Relaxed structures from a DFT study of interstitial Pt in SnO (P4/nmm)

They can include metastable forms and reference structures, such as a clean host or a free molecule. Learned potentials proposed many of the starting structures, and made any amorphous part.

A periodic cell (O24PtSn24, charge +2), relaxed in r2SCAN+rVV10 with forces of up to 0.46 eV/Å left:
49
Lattice="7.5891 -3.7946 4.7668 3.7946 7.5891 -4.7668 -3.7946 7.5891 4.7668" pbc="T T T"
Sn 2.855 2.898 -1.329
Sn 2.897 6.65 -1.124
Sn 2.884 10.423 -1.112
Sn 6.601 6.633 -0.793
O 0.906 2.846 -0.203
O 4.764 2.833 -0.142
O 8.535 2.852 0.01
O 2.863 4.686 -0.049
O 0.965 6.606 -0.03
O 2.87 8.532 0.023
O 0.972 10.441 0.016
O 6.651 4.735 0.091
O 8.524 6.654 0.145
O 4.718 6.605 0.194
O 4.714 10.473 0.175
O 6.638 8.544 0.463
Sn 4.821 0.944 0.838
Sn 0.89 0.977 0.817
Sn 0.973 4.695 1.09
Sn 0.963 8.517 1.147
Sn 0.958 12.383 1.123
Sn 4.675 4.622 1.198
Sn 8.581 4.697 1.222
Sn 4.653 8.541 1.338
Pt 2.814 0.955 2.342
Sn 6.509 -0.876 3.545
Sn -0.952 6.583 3.46
Sn 2.905 6.564 3.532
Sn 6.575 10.394 3.548
Sn 2.899 10.499 3.547
Sn 6.618 2.827 3.629
Sn 6.68 6.62 3.616
Sn 2.821 2.855 3.958
O -0.934 8.536 4.367
O 0.954 6.643 4.618
O -2.876 6.671 4.618
O 2.884 8.525 4.643
O 6.601 -2.828 4.681
O -0.946 4.791 4.733
O 4.76 6.618 4.746
O 6.648 8.543 4.737
O 6.619 0.938 4.765
O 2.853 4.749 4.848
O 6.663 4.724 4.766
O 4.74 2.851 4.896
Sn 4.757 8.524 5.883
Sn 4.805 4.793 5.964
Sn 0.875 4.86 5.96
Sn 4.834 0.956 6.071
